Computed values

* Ta2N2PI (Pc, No. 7): LDA DOS near E_F (about ±0.4 eV) 0.372 states/eV per atom
* RuO2 (P42/mnm): GFN1-xTB (tight binding) cell volume per atom 10.6 Å3/atom [experiment: volume = 10.46 Å³/atom (diffraction)]
* Ga2AlN2P (P3m1, No. 156), under biaxial strain of -0.75% in the (0001) plane: PBE DOS near E_F (about ±0.4 eV) 0.071 states/eV per atom, strain energy E_s 1.339 meV per atom, average of the two in-plane principal stresses (tension taken as positive) -1.981 GPa
* ordered Hf1.5Ti0.5CN (P4mm, No. 99): SCAN DOS near E_F (about ±0.2 eV) 0.234 states/eV per atom
* FeCuIr4Se8 (F-43m), +1% uniaxial strain along [001], other dimensions held: PBE (remark: not the ground state) DOS near E_F (about ±0.4 eV) 0.493 states/eV per atom, spin polarization near the Fermi level -16.35 %, largest atomic spin magnetic moment 3.037 μB, strain energy E_s 0.867 meV per atom, uniaxial tensile stress (negative in compression) 1.364 GPa
* PbSrTi2O6 (Fm-3m, No. 225), +2% strain along [001], no Poisson relaxation: PBE calculated minimum direct energy gap 1.800 eV
* LuInO3 (R-3c): HSE06 calculated E_gap 3.17 eV
* thortveitite-type In2Ge2O7, under biaxial strain of +1.5% in the (001) plane: PET-OMat-S (machine-learned potential) cell volume per atom 13.7 Å3/atom [experiment: unstrained In2Ge2O7 (C2/m): volume = 12.73 Å³/atom (300 K, diffraction)]
* ordered Sc0.75In0.25N (P21/m, No. 11), uniaxial strain ε = +0.75% along [100]: PBE calculated E_gap 0.92 eV
* ordered Hf0.25Ti0.75O2 (C2/m, No. 12), under biaxial strain of +3.6% in the (001) plane: PBE longest Ti–neighbour distance in the first coordination sphere 2.047 angstrom, lattice strain Δd/d_0 of the (001) planes -4.202 %
* InAlN2 (R3m): rev-vdW-DF2 cell volume per atom 13.3 Å3/atom
* fluorite-type PtAl2 (Fm-3m), +1% biaxial strain in the (001) plane: MEAM (force field) strain energy E_s -1.909 meV per atom, average of the two in-plane principal stresses (tension taken as positive) -1.174 GPa
* Pb2HfNbO6 (P4/mmm, No. 123), under +6.75% shear between [110] and [001]: PBE mean nearest-neighbour distance 2.191 angstrom, d_min(O–first shell) 2.034 angstrom, longest O–neighbour distance in the first coordination sphere 2.098 angstrom
* Pb2ScNbO6 (Amm2, No. 38): RPBE calculated E_gap 2.84 eV [experiment: Pb2ScNbO6 (alloy, Pm-3m): band gap = 3.2 eV (optical absorption edge)]
* Ag6Cr2GeF18 (P321, No. 150): PBE+U cell volume per atom 15.4 Å3/atom
* ordered In0.5Ga0.5S0.5Se0.5, free-standing 2D crystal: r2SCAN CBM depth below vacuum 4.53 eV
* Pb3SiS (P3m1, No. 156), at p = 2 GPa: PBE DOS near E_F (about ±0.2 eV) 0.510 states/eV per atom
* ordered Hf0.5Zr0.5O2 (Cmmm, No. 65), at p = 4 GPa: PBEsol lattice parameter a 6.779 angstrom, b lattice parameter 6.792 angstrom, lattice parameter c 3.209 angstrom, ρ 7.500 g cm⁻³, mean nearest-neighbour distance 2.068 angstrom, d_min(O–first shell) 2.058 angstrom
* CsCl-type CaHg (Pm-3m, No. 221): PBE+D3 bulk elastic modulus 40 GPa
* AgAlO2 (P3m1, No. 156), lattice fixed to that of AgGaO2: MACE-MPA-0 (machine-learned potential) (remark: without LO-TO splitting) ω_max(Γ) 844 cm-1 [experiment: unstrained AgAlO2 (3-layer polytype, R-3m): highest zone-centre phonon = 711 cm⁻¹ (powder, Raman)]
* CaMnF4 (I4/mcm, No. 140), under biaxial strain of +1.2% in the (001) plane: PBE (remark: without LO-TO splitting) ω_max(Γ) 422 cm-1
* ZrPtSi (Pnma, No. 62): PBE cell volume per atom 16.5 Å3/atom [experiment: volume = 16.17 Å³/atom (295 K, diffraction)]
* H4NF (P63mc), +2.25% shear strain between [1-100] and [0001]: HSE06@PBE calculated E_gap 7.96 eV
* ordered Sr0.5Ca0.5TiO3 (P4/mmm, No. 123), lattice fixed to that of SrCaZr2O6: revPBE (remark: doubtful) direction-averaged hole mass m_h (harmonic mean) 1.375 m_e
* ordered AlTe0.25Se0.5S0.25, free-standing 2D crystal, uniaxially strained in-plane by +4%, normal to a shortest lattice vector, remaining dimensions unchanged: PBEsol mean nearest-neighbour distance 2.452 angstrom, thickness between the outermost atoms 5.013 angstrom, d_min(Te–first shell) 2.630 angstrom, longest Te–neighbour distance in the first coordination sphere 2.663 angstrom
* CoAu2Ag (Pmm2, No. 25), under biaxial strain of +1% in the (001) plane: MACE-MPA-0 (machine-learned potential) strain energy E_s 1.491 meV per atom, average of the two in-plane principal stresses (tension taken as positive) 1.446 GPa
* ordered Sn0.5Ge0.5 (Imm2, No. 44): PBEsol DOS near E_F (about ±0.2 eV) 0.109 states/eV per atom
* Na3As (Fm-3m, No. 225), uniaxial strain ε = -0.5% along [110]: SevenNet-0+D3(BJ) (machine-learned potential) minimum optical phonon frequency ω_min at the Γ point (imaginary modes negative) 89.30 cm-1
* CsKMgTe2 (P-4m2, No. 115): r2SCAN (remark: without LO-TO splitting) ω_max(Γ) 231 cm-1
* NiI2, free-standing 2D crystal: WC net magnetization 0.66 μB/atom
* wurtzite AlN (P63mc): r²SCAN0 calculated minimum direct energy gap 6.643 eV [experiment: band gap = 6.2 eV (2H, direct)]
* ordered Sn0.5Ge0.5O2 (Cmmm, No. 65), uniaxial strain ε = +0.8% along [100]: rigid-ion Morse (force field) minimum optical phonon frequency ω_min at the Γ point (imaginary modes negative) 171.6 cm-1